Calculated properties

We ran DFT-r2SCAN on Ba2SrF6 (Immm) and found that its average volume per atom is 19 Å³/atom.

We ran DFT-r2SCAN on Pr2Ti2O5S2 (I4/mmm) and found that its average volume per atom is 16 Å³/atom.

We ran DFT-r2SCAN on Ag3Sn2Ge3P6 (I-43m) and found that its average volume per atom is 21 Å³/atom. In experiments on it, the volume is 20.26 Å³/atom (diffraction).

We ran DFT-r2SCAN on La2GeS5 (P21/c) and found that its average volume per atom is 24 Å³/atom. Experimentally, La2GeS5 (P21/c) has a volume of 23.47 Å³/atom (diffraction).